First-principles data

Task: estimate the PET-OMat-S (machine-learned potential) result for intermetallic Pt6AgAu (space group P4/mmm, tetragonal) ((001) plane strained biaxially by +1.5%).
Answer: volume 16.2 Å³ per atom

Task: estimate the GGA-PBEsol result for the molybdenum manganese bromide MoMnBr5 (space group C2/c, monoclinic).
Answer: volume 30.2 Å³ per atom

Task: estimate the GGA-PBEsol result for Be2Cd3SSe4 (space group I-4m2, tetragonal).
Answer: volume 22.5 Å³ per atom

Q: What does SevenNet-0 (machine-learned potential) give for intermetallic Y12InSn3 (space group P4/mmm, tetragonal)?
A: The volume is 28.8 Å³ per atom.

Q: What does PET-OMAD-S+D3(BJ) (machine-learned potential) give for HfW2O8 (hafnium tungstate) (space group P-3m1, trigonal)?
A: The volume is 15.7 Å³ per atom.

Q: What does GGA-PBEsol give for WP2 (tungsten diphosphide) (space group I4/mcm, tetragonal)?
A: The volume is 14.3 Å³ per atom.
Experimentally, WP2 (Cmc21) has a volume of 14.64 Å³/atom (diffraction).

Q: What does r²SCAN give for PbSe2TeZn2 (space group P3m1, trigonal)?
A: The volume is 29.2 Å³ per atom.

Task: estimate the PET-OMAD-S (machine-learned potential) result for the potassium copper sulfide KCu3S2 (space group R-3m, rhombohedral).
Answer: volume 17.6 Å³ per atom
Experiment gives KCu3S2 (C2/m) a volume of 18.23 Å³/atom (diffraction).

Task: estimate the mBEEF result for SnS (tin(II) sulfide) (space group I4/mmm, tetragonal).
Answer: volume 27.3 Å³ per atom
Experiment gives SnS (Pnma) a volume of 24.19 Å³/atom (diffraction).

Task: estimate the r2SCAN+D3(BJ) result for FNS (space group P-421c, tetragonal) (pressure: 1 GPa) (remark: doubtful: two programs disagree under rev-vdW-DF2).
Answer: volume 13.4 Å³ per atom

Q: What does PET-OMAD-S (machine-learned potential) give for Ag2GeTe4Zn (space group I-42m, tetragonal)?
A: The volume is 29.9 Å³ per atom.

Task: estimate the mBEEF result for intermetallic Ta4NbW5 (space group P4/mmm, tetragonal).
Answer: volume 16.2 Å³ per atom

Q: What does LAK give for intermetallic FeAlSn (space group I4mm, tetragonal) ((001) plane strained biaxially by +1.5%) (remark: doubtful)?
A: The volume is 17.3 Å³ per atom.

Q: What does GGA-PBEsol give for the platinum silicide PtSi2 (space group Pnnm, orthorhombic)?
A: The volume is 15.8 Å³ per atom.

Q: What does DFT-LDA give for CO2 (carbon dioxide) (space group I-42d, tetragonal)?
A: The volume is 7.4 Å³ per atom.
Experiment gives CO2 (Pa-3) a volume of 14.82 Å³/atom (150 K, diffraction).

Q: What does PET-OMat-S (machine-learned potential) give for the gallium aluminum arsenide Ga2AlAs3 (space group I-4m2, tetragonal) ((001) plane strained biaxially by -2.4%)?
A: The volume is 23.1 Å³ per atom.

Task: estimate the PET-OMat-S (machine-learned potential) result for AlB2 (aluminium diboride) (space group P6/mmm, hexagonal) (uniaxial strain ∥ [1-100]: -1%).
Answer: volume 8.5 Å³ per atom

Q: What does PET-OMAD-S+D3(BJ) (machine-learned potential) give for Rb3NbSe3Te (space group R3m)?
A: The volume is 33.0 Å³ per atom.

Q: What does MACE-MPA-0 (machine-learned potential) give for Mn2Co2Al7 (space group C2/m) (-1% biaxial strain in the (001) plane)?
A: The volume is 13.3 Å³ per atom.

Task: estimate the GGA-PBEsol result for FePd7 (space group Fm-3m).
Answer: volume 14.3 Å³ per atom

Task: estimate the r²SCAN result for wurtzstannite copper cadmium germanium sulfide.
Answer: volume 19.8 Å³ per atom
Experimentally, Cu2CdGeS4 (Pmn21) has a volume of 19.85 Å³/atom (diffraction).

Q: What does GGA-PBEsol give for the hafnium titanium oxide HfTi3O8 (space group C2/m, monoclinic)?
A: The volume is 10.8 Å³ per atom.

Q: What does r²SCAN give for Cd8Mg2S6Se3Te (space group Pm, monoclinic)?
A: The volume is 26.9 Å³ per atom.

Task: estimate the r²SCAN result for the strontium cadmium copper oxide SrCdCu4O6 (space group Pmm2, orthorhombic).
Answer: volume 12.6 Å³ per atom

Task: estimate the rVV10 result for C12H8AuN5O3 (space group C2).
Answer: volume 11.3 Å³ per atom

Task: estimate the HSE result for WRu3IrSi5 (space group P4mm).
Answer: volume 12.7 Å³ per atom

Q: What does MACE-MPA-0 (machine-learned potential) give for CdGeIn2P4 (space group I-42m, tetragonal)?
A: The volume is 24.9 Å³ per atom.

Q: What does HSE give for GaO2SbSe (space group P4mm, tetragonal) ((001) plane strained biaxially by +1.5%)?
A: The volume is 16.7 Å³ per atom.

Q: What does MS2 give for the calcium lanthanum hafnium oxide CaLa2HfO6 (space group R-3, rhombohedral)?
A: The volume is 14.5 Å³ per atom.

Task: estimate the GGA-PBEsol result for α′-Ag3In (space group Pm-3m) (+1.2% uniaxial strain along [110]).
Answer: volume 17.7 Å³ per atom
When unstrained Ag3In (Pm-3m) is measured, the volume is 17.79 Å³/atom (diffraction).

Q: What does GGA-PBEsol give for the bismuth aluminum oxide BiAlO3 (space group R-3c, rhombohedral)?
A: The volume is 10.7 Å³ per atom.

Task: estimate the MACE-MPA-0 (machine-learned potential) result for the dysprosium zinc silicide DyZnSi (space group P-6m2, hexagonal).
Answer: volume 19.7 Å³ per atom